crystal  symmetry  case  measured  functional  remark  result
H-Si-Si(O)(O)-H dimer configuration at a strain of −0.5%  -  -  -  Quantum ESPRESSO (PBE, equivalent core)  -  Si 2p shift of the left atom 0.41 eV; Si 2p shift of the right atom 2.52 eV
GaSb, doped with 10^20.7 cm⁻³ Be, grown at 700 °C with anion share 0.79  -  -  -  HSE (33% exact exchange) defect energies in mass action  -  log10 of the holes per cm³ 20.60; log10 of the solubility per cm³ 20.19; supersaturation 0.310 eV
fcc Rh  -  (111)-oriented surface  work function 5.4 eV (fcc, (111) face)  DFT-PBE  -  work function 5.14 eV
B2SeS  Cm  -  -  rev-vdW-DF2  -  net moment 0.00 μB/atom
InMo6S8  R-3  -  -  DFT-r2SCAN  -  energy of formation -0.77 eV/atom
Cs2 Pd1 Pt2 S4  Fmmm, orthorhombic  -  -  r²SCAN+rVV10  -  volume 26.1 Å³/atom
calcite-type ZnCO3  -  -  -  r²SCAN+U, scaled to measurement  -  energy of Mn²⁺'s emission from r2SCAN+U 1.87 eV
Co1 Ga5 Hf1  P4/nmm, tetragonal  -  -  DFT-r2SCAN  -  volume 15.5 Å³/atom
Rh3 Th7  P63mc, hexagonal  (10-10)-oriented surface  -  DFT-r2SCAN  -  work function 2.97 eV
NdPdAs  P63/mmc  -  -  DFT-r2SCAN  4f levels left out  theoretical band gap 0.00 eV
1.5 µm layer of doped (1 × 10¹⁵/cm³) GeSi  -  -  -  PBE bands matched to HSE06, with golden-rule ionisation and PBE phonon scattering in an energy-diffusion equation  -  field at which holes ionise 10⁴ times per cm 0.285 MV/cm
antifluorite K2Se  -  -  -  G0W0 with spin-orbit coupling  -  theoretical band gap 4.00 eV